Calculated properties

orthorhombic Cu2 Mg1 S4 Si1 [Pmn2$_1$, No. 31], on the r2SCAN structure | G0W0@r2SCAN, plus r2SCAN's shift by spin-orbit coupling | computed least direct gap 3.21 eV; vs experimental value: band gap = 3.2 eV (powder, UV/Vis/NIR diffuse reflectance)
triclinic Ba1 H2 O14 P4 Si1 [P$\bar{1}$, No. 2], at 600 K | r2SCAN | lattice thermal conductivity (a) 2.6 W/(m K)
monoclinic Ag2 Cl8 Cu1 Rb3 [C2/m, No. 12] | r2SCAN+U+rVV10 | formation energy -1.30 eV per atom
Te$_{0.53}$Sb$_{0.29}$As$_{0.18}$ glass | r2SCAN with HSE06's shift (remark: a learned potential made the glass; this method failed a lab check: Tauc gap, between like materials) | computed Tauc gap 0.653 eV
tetragonal Ag1 Pt6 Zn1 [P4/mmm, No. 123] | r2SCAN | field gradient Vzz (Ag) 0.17 ×10²¹ V/m²
a-Ti$_{0.7}$Y$_{0.3}$O$_{1.85}$–GaN interface | r2SCAN (remark: a learned potential made the glass) | insulator density 3.979 g/cm³ | insulator's optical permittivity 4.417
C16H10Cl4O6Zn [P-1], F on O's site, site 2i at 0.03 0.97 0.68 | r2SCAN+rVV10 with HSE06 band edges (remark: further charges may be stable) | classical barrier to nonradiative capture (electron capture at charge +1) 0.36 eV
scheelite-type SrMoO$_4$, Mo-site Nb, in the growth that favours it most | r2SCAN with HSE06 band edges (remark: further charges may be stable) | formation energy with Fermi level in mid gap 0.87 eV
amorphous La2Si2O7, interstitial Pt, mean over sites, Fermi level at the valence band's top, against fcc Pt | r2SCAN (remark: the same calculation in HSE06 failed its lab check; a learned potential made the glass) | formation energy (charge +4) -1.71 eV
trigonal B12 Ba1 H12 [P31c, No. 159], at 300 K | r2SCAN | lattice thermal conductivity within one 100 nm grain (a) 1.1 W/(m K) | lattice thermal conductivity within one 100 nm grain (b) 1.1 W/(m K) | lattice thermal conductivity within one 100 nm grain (c) 1.3 W/(m K)
tetragonal Li2 Mg1 O4 Pu1 [I$\bar{4}$m2, No. 119] | r2SCAN | magnetisation 0.53 T
Eu3(SeO3)2Cl2 [C2] | r2SCAN+U | Curie Weiss temperature 2.0 K
tetragonal Ir1 O6 Rh1 Ta1 [P4$_2$nm, No. 102] | r2SCAN | spin polarisation at Fermi level 40 %
tetragonal Co2 Cr1 Mn1 [P4/mmm, No. 123] | r2SCAN+SOC | orbital moments (spins along c, Mn) 0.009 μB | orbital moments (spins along a, Mn) 0.014 μB
rhombohedral Ir1 La1 Ni2 [R3m, No. 160] | r2SCAN | field gradient Vzz (Ir) 30.7 ×10²¹ V/m² | field gradient's asymmetry (Ir) 0.00
tetragonal Co2 Ti1 Zn1 [P4/mmm, No. 123] | r2SCAN | energy above hull 13 meV/atom
orthorhombic ordered Ga$_{0.25}$Al$_{0.75}$N [Pmn2$_1$, No. 31], Ga-site Fe | r2SCAN with HSE06 band edges | transition level above valence band (+2/+1) 0.28 eV
amorphous Si5Te77Se18 | r2SCAN | static dielectric constant 28.446
tetragonal Ba1 Ir1 Si1 [P4/nmm, No. 129] | r2SCAN+rVV10 | nearest neighbours (Ir–Si) 2.38 Å | nearest neighbours (Ba–Si) 3.35 Å
orthorhombic La6 N4 Te1 [Cmcm, No. 63] | r2SCAN | volume 22.3 Å³ per atom
rhombohedral Ba4 Nb2 O12 Te1 [R3m, No. 160], O self-interstitial, in the growth that favours it most | r2SCAN with HSE06 band edges | formation energy with Fermi level at valence band top (charge +3) -0.22 eV
monoclinic Pd1 S6 Ta2 [C2/m, No. 12], Ta self-interstitial | HSE06 | transition level above valence band (+3/+2) 0.15 eV | transition level below conduction band (+3/+2) 0.16 eV
Co4Ga3Ge [R3] | r2SCAN+SOC | magnetic anisotropy constant 0.21 MJ/m³ | magnetic anisotropy energy 0.032 meV per magnetic atom | magnetic anisotropy field 1.4 T | magnetic hardness parameter 1.34 | bound on the energy product 29 kJ/m³
monoclinic As1 Ca3 P1 [P2$_1$/c, No. 14] | r2SCAN+SOC (remark: The undoped crystal's own electrons and holes change the coefficient by 10 μV/K or more up to 10¹⁸ per cm³ at 900 K, and the second set's often at heavier doping and lower temperature too. Those values hang on the gap, and on giving electrons and holes the same relaxation time. r2SCAN usually makes a gap too narrow. HSE06 gives these bands a gap of 1.48 eV) | undoped Seebeck coefficient with scattering by density of states (900 K) -38 μV/K
beta-LaSc$_3$(BO$_3$)$_4$ [R32, No. 155] | GW (G0W0@r2SCAN) | computed least direct gap 7.55 eV | computed band gap with spin-orbit coupling 7.44 eV | computed least direct gap with spin-orbit coupling 7.49 eV
S$_{0.85}$In$_{0.1}$Ge$_{0.05}$ glass | r2SCAN | static dielectric constant 6.971
monoclinic ordered Mg$_{0.75}$Zn$_{0.25}$O [Cm, No. 8], Mg-site Co, site 2a at 0.25 0 0.92 | r2SCAN with HSE06 band edges | classical barrier to nonradiative capture (electron capture at charge +1) 0.53 eV
monoclinic H1 O3 P1 Sn1 [Cc, No. 9] | r2SCAN+rVV10 | rms displacement along one axis at 298 K (Sn) 0.114 Å | rms displacement along one axis at 298 K (H) 0.177 Å | rms displacement along one axis at 298 K (P) 0.100 Å | rms displacement along one axis at 298 K (O) 0.123 Å
orthorhombic Co3 Ga1 [Immm, No. 71] | r2SCAN+SOC | magnetic anisotropy constant 0.78 MJ/m³ | magnetic anisotropy energy 0.074 meV per magnetic atom | magnetic anisotropy field 1.5 T | magnetic hardness parameter 0.76 | bound on the energy product 337 kJ/m³
NiRh6Ir [P4/mmm], 193Ir Mössbauer spectrum | r2SCAN | quadrupole splitting (Ir) -0.21 mm/s | field gradient Vzz (Ir) -1.36 ×10²¹ V/m² | field gradient's asymmetry (Ir) 0.00
monoclinic F5 Hg1 Rb1 [C2/m, No. 12] | r2SCAN | field gradient Vzz (Hg) -35.7 ×10²¹ V/m² | field gradient's asymmetry (Hg) 0.03
amorphous Ti0.7Y0.3O1.85 on AlGaAs2 | r2SCAN (remark: a learned potential made the glass; this method failed its lab check) | insulator density 3.979 g/cm³ | insulator's optical permittivity 4.417